Computed values

1. CdCl2-type MnCl2: r2SCAN+rVV10 calculated least direct gap 3.25 eV
2. CdSb-type ZnAs, r2SCAN-optimized structure: r2SCAN0 calculated least direct gap 2.21 eV
3. CsSmGeSe4 (P212121), on the r2SCAN+rVV10 structure: DD-r2SCANH (remark: 4f levels left out) calculated least direct gap 3.18 eV; vs measured: band gap = 2.2 eV (orthorhombic)
4. wulfenite (MoPbO4): r2SCAN0 calculated least direct gap 5.00 eV
5. vacancy-ordered double perovskite Rb2TeBr6, structure relaxed with r2SCAN+rVV10: DD-RSH-CAM with spin-orbit coupling calculated least direct gap 3.53 eV
6. Ga3Fe (P4_2/mnm, No. 136), r2SCAN-optimized structure: r2SCAN0 calculated least direct gap 2.32 eV
7. stibnite (Sb2S3), structure relaxed with r2SCAN+rVV10: r2SCAN0 calculated least direct gap 2.68 eV; vs measured: smallest direct gap = 1.72 eV (single crystal, optical absorption)
8. Na2SO3 (P-3): B3LYP calculated least direct gap 7.05 eV
9. ZrGeTe4 (Cmc2_1, No. 36), structure relaxed with r2SCAN+rVV10: r2SCANh calculated least direct gap 0.97 eV
10. sillenite-type Bi12SiO20: optB88-vdW calculated least direct gap 2.70 eV
11. nantokite (CuCl), r2SCAN-optimized structure: an optimally tuned hybrid with spin-orbit coupling calculated least direct gap 3.41 eV; vs measured: band gap = 3.4 eV (0 K)
12. α-SnS (Pnma, No. 62): MS2 calculated least direct gap 0.97 eV; vs measured: smallest direct gap = 1.28 eV (orthorhombic puckered-layer (Pmcn), 300 K, polarized reflection/transmission)
13. YPtSb (F-43m), on the r2SCAN structure: DFT-HSE06 calculated least direct gap 0.79 eV; vs measured: band gap = 0.16 eV (high-temperature resistivity)
14. RbBiGeS4 (P21/c), on the r2SCAN+rVV10 structure: PBE0 calculated least direct gap 3.39 eV
15. PbTl4Te3 (I4/mcm, No. 140): DFT-HSE06 calculated least direct gap 0.43 eV; vs measured: band gap = 0.19 eV (tetragonal, single crystal, ellipsometry / UV-vis diffuse reflectance)
16. CdCu2SiS4 (Pmn2_1, No. 31), r2SCAN-optimized structure: mBJ calculated least direct gap 1.87 eV; vs measured: band gap = 2.45 eV (orthorhombic)
17. Cs2Ba3P4O14 (P2_12_12_1, No. 19): PBE0 calculated least direct gap 7.27 eV
18. In6S7 (P2_1/m, No. 11): DFT (LDA) calculated least direct gap 0.10 eV; vs measured: band gap = 0.64 eV (single crystal, electrical conductivity and Hall coefficient against temperature)
19. Zn2Te3O8 (C2/c): B3LYP (remark: it relaxed far from the starting structure) calculated least direct gap 5.18 eV
20. alpha-NbO2: r2SCAN0 calculated least direct gap 2.48 eV
21. hexagonal AlYO3 (P6_3/mmc, No. 194), r2SCAN-optimized structure: G₀W₀@PBE calculated least direct gap 6.25 eV
22. defect chalcopyrite Ga2HgS4: OFR2 calculated least direct gap 1.75 eV; vs measured: smallest direct gap = 2.84 eV
23. inverse spinel In2MgS4 (Imma, No. 74): DFT-HSE06 calculated least direct gap 2.01 eV
24. Bi4Ge3O12 (I-43d, No. 220), r2SCAN-optimized structure: DD-RSH-CAM with spin-orbit coupling calculated least direct gap 5.69 eV; vs measured: band gap = 4.1 eV (eulytite, 298 K, approximate value)
25. TiOBr (Pmmn, No. 59), r2SCAN+U+rVV10 relaxed structure: G₀W₀@r2SCAN calculated least direct gap 1.68 eV; vs measured: band gap = 2.0 eV (single crystal, transmittance edge)
26. In2Na2GeSe6 (Cc, No. 9), structure relaxed with r2SCAN+rVV10: G₀W₀@r2SCAN, plus r2SCAN's shift by spin-orbit coupling calculated least direct gap 2.94 eV; vs measured: band gap = 2.47 eV (powder, UV-vis-NIR diffuse reflectance)
27. alpha-Ta2SrO6, r2SCAN-optimized structure: HSE06 with spin-orbit coupling calculated least direct gap 4.84 eV; vs measured: band gap = 4.4 eV (orthorhombic)
28. TlAsSe2 (P2_1/c, No. 14), structure relaxed with r2SCAN+rVV10: r2SCAN0 calculated least direct gap 2.20 eV
29. orthorhombic PbBr2, structure relaxed with r2SCAN+rVV10: r2SCAN0 calculated least direct gap 5.15 eV; vs measured: optical gap = 3.93 eV (8 K, two-photon excitation spectroscopy)
30. 1T-ZrSe2: BLYP (remark: it relaxed far from the starting structure) calculated least direct gap 1.16 eV; vs measured: smallest direct gap = 1.61 eV
31. rhombohedral perovskite CsGeCl3: DFT (LDA) calculated least direct gap 0.58 eV
32. epsilon-FeSi (P213): PBE0 calculated least direct gap 1.02 eV; vs measured: smallest direct gap = 0.07 eV (cubic FeSi (B20), single crystal, 7 K, spectroscopic ellipsometry)